First-principles data

| formula | symmetry | system | functional | V/N [Å^3/atom] | experimental value |
|---|---|---|---|---|---|
| CePtIn | P-62m | biaxially strained by +0.5% in the (0001) plane | DFT-LDA | 21.4 | - |
| ordered Sn0.5Si0.5O2 | Cmmm | biaxially strained by +1% in the (001) plane | DFT (PBEsol) | 10.1 | - |
| LaLuAl2O6 | P-3m1 | - | SevenNet-0 (machine-learned potential) | 12.5 | - |
| Zr2MoN3 | Immm | - | DFT (PBE) | 11.5 | - |
| ordered Sn0.75Si0.25O2 | R-3 | biaxially strained by -0.5% in the (0001) plane | DFT (PBEsol) | 10.0 | - |
| Sn4Si4C5Ge3 | P3m1 | at 3 GPa | rev-vdW-DF2 | 16.7 | - |
| alpha-LiAlO2 | - | - | PET-MAD-S 1.6 (machine-learned potential) | 8.0 | LiAlO2 (P41212): volume 10.43 Å³/atom (345 K, diffraction) |
| LaNi2Sn2 | I4/mmm | - | rVV10 | 21.7 | - |